Simulation summary

* Na2Al2(PO4)2(SO4) in Cc: r²SCAN+rVV10 shear modulus 66 GPa, Young's modulus 168 GPa
* As1 Cu3 Mg2 O6 in R-3c, No. 167: Kwant, on bands from HSE06 with spin-orbit coupling tunnelling resistance at zero bias 4.7 log₁₀ of Ω cm², tunnelling current at a reverse bias of 0.3 V -2.8 log₁₀ of A/cm²
* chalcopyrite LiInTe2 in I-42d, temperature: 300, mass of: In, mass: 7.0: Boltzmann equation in r²SCAN+rVV10, with In's mass set to 7 share of the lattice thermal conductivity that is tunnelling between modes at 300 K by the Boltzmann equation in r2SCAN, with one element's mass changed 1.92 %, share of the heat-carrying phonons' scattering that is by four-phonon collisions at 300 K by the Boltzmann equation in r2SCAN, with one element's mass changed 20.6 %, free path beyond which half of the heat is carried at 300 K by the Boltzmann equation in r2SCAN, with one element's mass changed 104.4 nm, lattice thermal conductivity along a at 300 K by the Boltzmann equation in r2SCAN, with one element's mass changed 4.88 W/(m K), lattice thermal conductivity along b at 300 K by the Boltzmann equation in r2SCAN, with one element's mass changed 4.88 W/(m K), lattice thermal conductivity along c at 300 K by the Boltzmann equation in r2SCAN, with one element's mass changed 6.43 W/(m K)
* Gd1 Sn1 Te1 in P4/nmm, No. 129: r²SCAN+rVV10 free path beyond which half of the heat is carried at 300 K by the Boltzmann equation in r2SCAN 17.4 nm, share of the heat-carrying phonons' scattering that is by four-phonon collisions at 300 K by the Boltzmann equation in r2SCAN 17.0 %
* Al1 Ga2 N3 in Cmc21, No. 36: evGW0 from r²SCAN least direct gap by evGW0 4.60 eV; vs observed: Al1 Ga2 N3 (alloy, P63mc): band gap 4.09 eV (film, photoluminescence peak)
* Ga3 La2 Zn5 in Ibam, No. 72: DFT-r2SCAN net moment 0.00 μB/atom
* L21 Ni2MnSi (331) surface: DFT-r2SCAN surface energy 1.75 J/m2
* Cd1 I6 Pb2 in P-31m, No. 162: HSE06+D3 calculated least direct gap 3.23 eV, calculated band gap with spin-orbit coupling 2.41 eV, density 6.17 g/cm³, energy above competing phases 12 meV/atom
* Ga1 Ge1 I1 in Cmcm, No. 63, temperature: 300, grain: 20, mass of: I, mass: 300.0: Boltzmann equation in r²SCAN+rVV10, with I's mass set to 300 mean lattice thermal conductivity at 300 K by the Boltzmann equation in r2SCAN, with one element's mass changed 4.84 W/(m K), lattice thermal conductivity in its best direction at 300 K by the Boltzmann equation in r2SCAN, with one element's mass changed 8.85 W/(m K), lattice thermal conductivity in its worst direction at 300 K by the Boltzmann equation in r2SCAN, with one element's mass changed 0.57 W/(m K), ratio of the best direction's lattice thermal conductivity to the worst's at 300 K by the Boltzmann equation in r2SCAN, with one element's mass changed 15.65, mean lattice thermal conductivity with one isotope of each element at 300 K by the Boltzmann equation in r2SCAN, with one element's mass changed 4.93 W/(m K), mean width of the phonons, as a share of their frequency, at 300 K by the Boltzmann equation in r2SCAN, with one element's mass changed 1.27 %
* O6 Sn2 Zr1 in P-31m, No. 162: DFT-r2SCAN shear modulus 102 GPa, Young's modulus 261 GPa
* fluoranil in P21/c, No. 14: r²SCAN+D4 volume 11.8 Å³/atom; vs observed: volume 12.27 Å³/atom (100 K, diffraction)
* Ga8 P7 Sb1 in F-43m, No. 216, temperature: 300, mass of: Sb, mass: 31.0: Boltzmann equation in r²SCAN, with Sb's mass set to 31 share of the heat-carrying phonons' scattering that is by four-phonon collisions at 300 K by the Boltzmann equation in r2SCAN, with one element's mass changed 11.8 %, free path beyond which half of the heat is carried at 300 K by the Boltzmann equation in r2SCAN, with one element's mass changed 557.4 nm, lattice thermal conductivity along a at 300 K by the Boltzmann equation in r2SCAN, with one element's mass changed 55.80 W/(m K), lattice thermal conductivity along b at 300 K by the Boltzmann equation in r2SCAN, with one element's mass changed 55.80 W/(m K), lattice thermal conductivity along c at 300 K by the Boltzmann equation in r2SCAN, with one element's mass changed 55.80 W/(m K)
* TlSe-type TlInS2 in I4/mcm, (110) surface: DFT-r2SCAN surface energy 0.16 J/m2
* SnO in Cmce: DFT-HSE06 complexity factor of the holes in HSE06 3.0, hole mass in HSE06, in the lightest direction 0.34 mₑ, hole mass in HSE06, in the heaviest direction 4.70 mₑ, least vertical distance from the holes' band to the next, near its edge, in HSE06 0.55 eV, assured complexity factor of the holes in HSE06 2.5, assured density-of-states mass of the holes in HSE06 1.44 mₑ
* As2 Cu1 Ga3 Te2 in C2, No. 5, temperature: 300: DFT-r2SCAN lattice thermal conductivity along c at 300 K by the Boltzmann equation in r2SCAN 11.43 W/(m K)
* Ba1 Bi2 O4 in C2/m, No. 12: DFT-HSE06 net moment 0.00 μB/atom
* Sr12Al14O33 in P1: DFT-HSE06 net moment 0.00 μB/atom
* B2 O5 Pb2 in P21/c, No. 14: DD-RSH-CAM with spin-orbit coupling calculated band gap 5.06 eV
* Al2 Ba1 In2 in C2/m, No. 12, no spin: DFT-r2SCAN density 5.23 g/cm³, cohesive energy 3.17 eV/atom, states at Fermi level 0.173 per eV per atom
* Ca1 Sc1 Tl1 in Pnma, No. 62, no spin: DFT-r2SCAN volume 27.8 Å³/atom
* Sc3MgCu4 in R-3m: DFT-r2SCAN density 5.19 g/cm³, energy above competing phases 8 meV/atom, cohesive energy 3.90 eV/atom, states at Fermi level 0.53 per eV per atom
* 2H-molybdenum ditelluride in P63/mmc, No. 194: G0W0 from r²SCAN electrons' onset of fast impact ionisation by G0W0 2.84 eV, calculated band gap by G0W0, as the ionisation rates use it 1.06 eV, holes' onset of fast impact ionisation by G0W0 2.9 eV, lifetime of electrons 15 eV above the conduction bottom by G0W0 0.50 fs; vs observed: band gap 1.0 eV (single crystal, resistivity versus temperature)
* rhombohedral LAO: DFT-HSE06 volume 10.8 Å³/atom; vs observed: volume 10.85 Å³/atom (diffraction)
* ScGa in Cmcm: DFT-r2SCAN energy of formation -0.68 eV/atom
* O3 Si1 Zr1 in R-3, No. 148: derived from AMSET without the carriers' screening of phonons (r²SCAN's bands fitted to HSE06's, with spin-orbit coupling), and from the phonons' Boltzmann equation (r²SCAN+U+rVV10) peak figure of merit with holes at 600 K for the lattice scaled from 300 K 0.0448
* sodium tetrasulfide in I-42d, No. 122: DFT-HSE06 calculated least direct gap 3.17 eV
* Ba2ZnSi2O7 in C2/c: DFT-HSE06 calculated band gap 5.92 eV
* Cd2 O3 Zn1 in Imm2, No. 44: DFT-HSE06 calculated least direct gap 1.26 eV, calculated band gap with spin-orbit coupling 1.25 eV
* Mo2 O6 Sc1 in P42/mnm, No. 136: DFT-HSE06 density 5.41 g/cm³, energy above competing phases 72 meV/atom
* La2ZnBi4 in P-4m2, (111) surface: DFT-r2SCAN surface energy 0.57 J/m2
* α-tin tungstate (121) surface: DFT-r2SCAN surface energy 0.40 J/m2
* Ag1 Ge2 Te3 in P-1, No. 2: r²SCAN+rVV10 density 5.95 g/cm³, energy above competing phases 47 meV/atom, cohesive energy 3.15 eV/atom